Calculated properties

Crystal & Symmetry & Case & Method & Remark & Result & measured \\
\hline
MgPd$_{2}$In & Fm-3m, cubic & - & HISS & - & electronic density of states near the Fermi level (within about 0.2 eV) 0.293 states/eV per atom; Fermi-surface average of v$_{F}$ 12.30 10⁵ m/s & - \\
Zr$_{7}$Mo & P4/mmm, tetragonal & using the Ta$_{7}$Mo cell parameters & MS-B86bl & - & electronic density of states near the Fermi level (within about 0.2 eV) 1.233 states/eV per atom & - \\
Sn$_{2}$PbSi & I-42d, tetragonal & under uniaxial strain of +2% in the [110] direction, other dimensions fixed & OFR2 & - & electronic density of states near the Fermi level (within about 0.2 eV) 0.075 states/eV per atom & - \\
BaZnGe & P6$_{3}$/mmc, hexagonal & - & DFT (LDA) & - & electronic density of states near the Fermi level (within about 0.2 eV) 0.289 states/eV per atom & - \\
TiAl3-type VPd$_{3}$ & - & (001)-plane biaxial strain: +1% & DFT-HSE06 & doubtful: the run may have ended in a false, metastable or unconverged electronic or spin state & electronic density of states near the Fermi level (within about 0.2 eV) 0.685 states/eV per atom; spin polarization near the Fermi level 34.67 %; maximum spin magnetic moment on a single atom 2.289 μ_B; mean in-plane stress (negative in compression) -3.275 GPa & - \\
LaCu$_{2}$Pt$_{3}$ & Cmmm, orthorhombic & - & DFT-HSE06 & - & electronic density of states near the Fermi level (within about 0.2 eV) 0.299 states/eV per atom & - \\
NiSi & Pmmn & on the lattice of NiAl & DFT-PBEsol & - & electronic density of states near the Fermi level (within about 0.2 eV) 0.280 states/eV per atom; Fermi-surface average of v$_{F}$ 4.429 10⁵ m/s; Drude plasma energy ħω_p averaged over directions 3.887 eV; orientation-averaged ρλ product 18.01 10⁻¹⁶ Ω m² & unstrained NiSi (Pnma): plasma energy 3.8 eV (Drude fit to optical constants) \\
HfVW$_{2}$ & F-43m, cubic & using the NbVW$_{2}$ cell parameters & DFT (LDA) & - & electronic density of states near the Fermi level (within about 0.2 eV) 1.089 states/eV per atom; Fermi-surface average of v$_{F}$ 5.307 10⁵ m/s & - \\
Fe$_{2}$GaV & Fm-3m, cubic & - & DFT-PBEsol & - & electronic density of states near the Fermi level (within about 0.2 eV) 0.145 states/eV per atom & - \\
W2RuIr & I4/mmm & - & DFT-PBEsol & - & electronic density of states near the Fermi level (within about 0.2 eV) 0.760 states/eV per atom; Fermi-surface average of v$_{F}$ 6.005 10⁵ m/s; G$_{H}$ 170.5 GPa; isotropic Young's modulus in the Voigt–Reuss–Hill (VRH) scheme 439.6 GPa; elastic stiffness c11 477.9 GPa; elastic stiffness c12 293.9 GPa & - \\
Heusler ZrPd2Al & Fm-3m & - & revTPSS & - & electronic density of states near the Fermi level (within about 0.2 eV) 0.682 states/eV per atom; Fermi-surface average of v$_{F}$ 3.913 10⁵ m/s & - \\
Zr2PdAuCu2In2 & P-4m2 & - & DFT-r2SCAN & - & electronic density of states near the Fermi level (within about 0.2 eV) 0.211 states/eV per atom & - \\